Calculated properties

Formula & Space group & Case & Method & Remark & ΔE$_f$ [eV per atom] & experiment \\
\hline
cubic Ag$_9$NTe$_3$ & Pm$\bar{3}$m & - & BEEF-vdW & - & 0.27 & - \\
tetragonal V$_2$PdAg & P4/mmm & - & LDA & - & 0.09 & - \\
monoclinic IrSnTe$_4$ & P2/m & - & MACE-MPA-0 (machine-learned potential) & doubtful: it includes the strain energy of another functional's geometry & -0.25 & - \\
C2H6O6 & P21/c & - & vdW-DF-C09 & doubtful: it includes the strain energy of another functional's geometry & -1.14 & formation enthalpy -1426 kJ/mol (298 K, combustion calorimetry) \\
tetragonal Co$_8$Ge & I4/mmm & - & PET-OMat-S (machine-learned potential) & - & -0.03 & - \\
rhombohedral Sr$_2$TeI$_2$ & R$\bar{3}$m & - & SCAN+rVV10 & - & -2.07 & - \\
orthorhombic MgSb$_2$ & Cmce & - & TM & - & -0.13 & - \\
trigonal MgPb$_3$Sn$_2$Se$_6$ & P3m1 & - & r2SCAN & - & -0.69 & - \\
SrPb2SnTe3S & Pm & - & PET-MAD-S 1.6 (machine-learned potential) & - & -0.86 & - \\
CaTiGeO5 & C2/c & - & r2SCAN & - & -2.90 & - \\
AlIn3Se4 & P1 & P1 order with 50% unlike pairs & rev-vdW-DF2 & - & -0.55 & - \\
Zr2NiSi2 & Immm & - & PET-OMat-S (machine-learned potential) & - & -0.91 & - \\
tetragonal AgCuSO$_4$ & I$\bar{4}$ & - & rVV10 & - & -0.90 & - \\
orthorhombic Lu$_2$Cu$_2$SrPbS$_6$ & Amm2 & - & PBEsol & - & -1.44 & - \\
tetragonal CsNa$_2$SbSe$_4$ & I$\bar{4}$2m & - & r2SCAN & - & -0.96 & - \\
TaMoNiAl9 & R3 & - & PBEsol & - & -0.21 & - \\
AgAlSe2 & Pna21 & - & TM & doubtful: it includes the strain energy of another functional's geometry & -0.51 & - \\
tetragonal Y$_4$Hf$_3$ & I4/mmm & - & optB88-vdW & doubtful: it includes the strain energy of another functional's geometry & 0.13 & - \\
AgInAl2O4 & P-6m2 & - & PBEsol & - & -2.13 & - \\
orthorhombic Mn$_5$Ni$_6$Al & Immm & - & PBEsol & - & -0.08 & - \\
cubic LaMn$_2$ & Fd$\bar{3}$m & - & r2SCAN+rVV10 & not the ground state & 0.13 & - \\
FeNiSe & P-3m1 & - & r2SCAN+D3(BJ) & - & -0.16 & - \\
tetragonal Ca$_2$Ni$_4$AgSb$_3$ & P$\bar{4}$m2 & - & PET-OMat-S (machine-learned potential) & - & -0.44 & - \\
tetragonal UGeSe & I4/mmm & - & LDA & - & -0.75 & - \\